Computed values

At the HSE level, InAu9Sb2 (space group #164) shows a calculated bandgap of 0.0 eV.

At the DD-PBE0 level, AlNbO4 (space group Cmmm) (+1.5% uniaxial strain along [100]) shows a calculated bandgap of 3.2 eV.

At the MVS level, post-perovskite MgGeO3 (space group Cmcm) (+1% biaxial strain in the (100) plane, other dimensions held) shows a calculated bandgap of 4.0 eV. Experiment gives unstrained MgGeO3 (Pbca) an optical gap of 5.68 eV (polycrystal, 295 K, diffuse reflectance).

According to DFT-LDA, Sr2YScPt4Zn2 (space group C222) has a calculated bandgap of 0.0 eV.

At the vdW-DF3-opt2 level, Al5Rh3Pt2 (space group #123) shows a calculated bandgap of 0.0 eV.

According to DFT-LDA, ordered GaTe0.5Se0.5 (space group #99) has a calculated bandgap of 0.0 eV. Experimentally, GaTe0.5Se0.5 (alloy, monoclinic, C2/m) has a band gap of 1.8 eV (nanostructure, photoluminescence).

At the r²SCAN level, Cd2Mg3S2Te3 (space group R3m) (-1% biaxial strain in the (0001) plane) shows a calculated bandgap of 1.0 eV.

At the HISS level, AuYSrSe3 (space group #63) shows a calculated bandgap of 2.4 eV.

At the mBEEF level, ZnCdMg4O6 (space group #6) shows a calculated bandgap of 2.4 eV.

At the HSE level, YSbS3 (space group #11) shows a calculated bandgap of 1.4 eV.

According to HSE, Al2InP3 (space group #156) (+1% isotropic strain within the (0001) plane) has a calculated bandgap of 2.1 eV.

At the DFT-LDA level, ZrKSbO5 (space group #15) (in the KZrPO5 lattice) shows a calculated bandgap of 2.0 eV.

At the HISS level, ZnMn3O4 (space group #215) (remark: not the ground state; doubtful) shows a calculated bandgap of 1.6 eV.

At the ωB97X level, AlMgLiO3 (space group #44) shows a calculated bandgap of 12.6 eV.

At the r2SCAN-L level, Rb2NbF4 (space group I4/mmm) shows a calculated bandgap of 0.0 eV.

According to MS2, AlNiRuTi (space group #216) (in the TiRuRhAl lattice) has a calculated bandgap of 0.0 eV.

According to HSE, Mg3BeSe4 (space group #121) (in the BeMg3S4 lattice) has a calculated bandgap of 3.7 eV.

At the PBE0-1/3 level, BiSb3Te6 (space group #6) shows a calculated bandgap of 1.3 eV. Experiment gives BiSb3Te6 (alloy, R-3m) a band gap of 0.17 eV (FTIR absorption edge).

According to DFT-LDA, TiScP2 (space group #141) (in the ScHfP2 lattice) has a calculated bandgap of 0.0 eV.

According to GAM, Pd3Ge2 (space group #164) has a calculated bandgap of 0.0 eV.

At the optB88-vdW+U level, FePdOTe (space group #129) (uniaxial strain ∥ [110]: -1.5%, transverse dimensions constant) shows a calculated bandgap of 0.0 eV.

At the r²SCAN level, WRbCs2O3F3 (space group #146) shows a calculated bandgap of 5.0 eV.

At the HISS level, Al2InSbAs2 (space group #8) shows a calculated bandgap of 1.9 eV.

At the BEEF-vdW level, TaSnTiSe6 (space group #156) (-1% isotropic strain within the (10-10) plane) shows a calculated bandgap of 0.0 eV.

At the GGA-PBEsol level, InAlPSb (space group R3m) shows a calculated bandgap of 0.0 eV.

According to HSE, MgCd3S3Se (space group P3m1) (at 4 GPa) has a calculated bandgap of 2.1 eV.

At the evGW0@r2SCAN level, GeBiTe3 (space group #162) shows a calculated bandgap of 0.9 eV.

At the GGA-PBEsol level, AuRu2Y3 (space group #123) (uniaxially strained by +3% along [100]) shows a calculated bandgap of 0.0 eV.

At the revTPSS level, BaCaAu2Bi2 (space group P-3m1) (on the lattice of BaCaAu2Sb2) shows a calculated bandgap of 0.0 eV.

According to HSE, Rh5Ti3 (space group #123) has a calculated bandgap of 0.0 eV.

At the HSE level, InGaAlN3 (space group P3m1) (+1% uniaxial strain along [0001]) shows a calculated bandgap of 1.9 eV.

At the GGA-PBEsol level, In3GaP3As (space group R3m) (remark: doubtful: the gap is so narrow that the bands may be crossed or inverted) shows a calculated bandgap of 0.1 eV.